Hf₂TiS₃Se₃ [P3m1, #156], substitutional P on the S site (PS) (site 2 of 3), 16.7% P-doped; LDA (remark: doubtful); total magnetization of the cell 0.109 μB; max. atomic spin moment m_s 0.035 μB
HfSnO₄ [P2₁/c, #14], (010) surface plane, t_film = 7.2 Å; PBE (remark: doubtful: it includes the strain energy of another functional's geometry); surface formation energy 1.2 J m⁻²
IrCuAl₂, (110) slab, approx. thickness 8 Å, Ti instead of the outermost Al; PBE; WF 4.2 eV
Au [Fm3̄m, #225], (110) surface plane, t_film = 10.1 Å; PBEsol; WF 5.1 eV [experimental value: work function 5.37 eV (fcc, (110) face)]